Simulation summary

- SrCd in Pm-3m: CHGNet 0.3.0 (machine-learned potential) average volume per atom 33.9 A^3/atom; vs measured: volume 32.07 Å³/atom (diffraction)
- tetragonal tantalum dioxyfluoride (TaO2F) in No. 123, uniaxial ε_[001] = -3.6%, ε_⊥ = 0: HSE06@PBE calculated energy band gap 3.33 eV; vs measured: unstrained TaO2F (Pm-3m): optical gap 4.1 eV (powder, diffuse reflectance)
- rhombohedral PdCoFe2 in No. 160: DFT (PBE) magnetic moment 1.88 μB/atom
- orthorhombic AsTaF8 in No. 65, P = 1.5 GPa: HSE06@PBE calculated minimum direct band gap 4.425 eV
- rhombohedral Ga2In3AsSb4 in No. 160, (0001) plane strained biaxially by -2.4%: DFT (PBEsol) average volume per atom 30.0 A^3/atom
- α-hafnium, +1.5% biaxial strain parallel to (10-10), zero out-of-plane strain: DFT (PBE) lowest optical phonon frequency at Γ (imaginary shown as negative) 82.75 cm^-1
- orthorhombic TiZr2Pb3O9 in No. 38, P = 6 GPa: DFT (PBE) orientationally averaged effective hole mass (harmonic average) 0.540 m_0
- cubic TiSnBa2O6 in No. 225: PET-OMat-S+D3(BJ) (machine-learned potential) lowest optical phonon frequency at Γ (imaginary shown as negative) 122.0 cm^-1